{"formula": "niobium nickel silicide NbNi₂Si₂", "sg": "#127", "xc": "DFT-r2SCAN", "volume [Å³/atom]": 12.3}
{"formula": "TiRh5", "sg": "Cmmm", "case": "-1% uniaxial strain along [001]", "xc": "DFT-r2SCAN", "volume [Å³/atom]": 13.8}
{"formula": "chalcopyrite AgTlSe2", "sg": "I-42d", "xc": "DFT-PBEsol", "volume [Å³/atom]": 28.4, "experimental value": "AgTlSe2 (P-31m): volume 28.01 Å³/atom (diffraction)"}
{"formula": "LiScAlBiO₆", "sg": "#146", "case": "+3% uniaxial strain along [1-100]", "xc": "AM05", "volume [Å³/atom]": 11.3}
{"formula": "ScSbSe", "sg": "#129", "xc": "DFT-r2SCAN", "volume [Å³/atom]": 24.4}
{"formula": "ruthenium arsenide Ru₃As₂", "sg": "#164", "xc": "DFT-r2SCAN", "volume [Å³/atom]": 15.3}
{"formula": "Mo2Nb3N5", "sg": "P-6m2", "xc": "DFT-r2SCAN", "volume [Å³/atom]": 10.6}
{"formula": "PtAu intermetallic", "sg": "#51", "xc": "N12", "volume [Å³/atom]": 16.2}
{"formula": "zircon-type ScVO4", "sg": "I41/amd", "xc": "DFT-r2SCAN", "volume [Å³/atom]": 11.7, "experimental value": "volume 11.79 Å³/atom (296 K, diffraction)"}
{"formula": "AgSbF₄", "sg": "#123", "xc": "DFT-r2SCAN", "volume [Å³/atom]": 14.6}
{"formula": "TaW₂CN₂", "sg": "#8", "xc": "HSEsol", "volume [Å³/atom]": 10.2}
{"formula": "Na₂HgSiSe₄", "sg": "#121", "xc": "MS2", "volume [Å³/atom]": 27.9}
{"formula": "InGa₅B₂P₈", "sg": "#160", "xc": "r2SCAN+SOC", "volume [Å³/atom]": 18.7}
{"formula": "barium phosphide BaP₄", "sg": "#14", "xc": "DFT-PBEsol", "volume [Å³/atom]": 27.0}
{"formula": "Zr3RhCu2Al3", "sg": "P-62m", "xc": "MS2", "volume [Å³/atom]": 16.7}
{"formula": "Y₃IrZn₂ intermetallic", "sg": "#123", "xc": "BLYP", "volume [Å³/atom]": 22.5}
{"formula": "Rb2AuCl", "sg": "Fm-3m", "xc": "DFT-r2SCAN", "volume [Å³/atom]": 33.0}
{"formula": "CaTiTeO6", "sg": "P312", "xc": "DFT-r2SCAN", "volume [Å³/atom]": 12.8}
{"formula": "tin hafnium oxide SnHfO₃", "sg": "#11", "xc": "TPSS", "volume [Å³/atom]": 14.5}
{"formula": "K₂ThSnSeS₃", "sg": "#6", "xc": "DFT-PBEsol", "volume [Å³/atom]": 28.1}
{"formula": "RbMgAgTe2", "sg": "I-4m2", "xc": "DFT-r2SCAN", "volume [Å³/atom]": 32.3}
{"formula": "La2ZnCu", "sg": "Amm2", "xc": "PET-OMat-S (machine-learned potential)", "volume [Å³/atom]": 26.0}
{"formula": "Co₃NiFe₄ intermetallic", "sg": "#229", "xc": "MEAM (force field)", "volume [Å³/atom]": 11.6}
{"formula": "MgAu2ZnAl", "sg": "P3m1", "xc": "PBEsol+D3(BJ)", "volume [Å³/atom]": 17.2}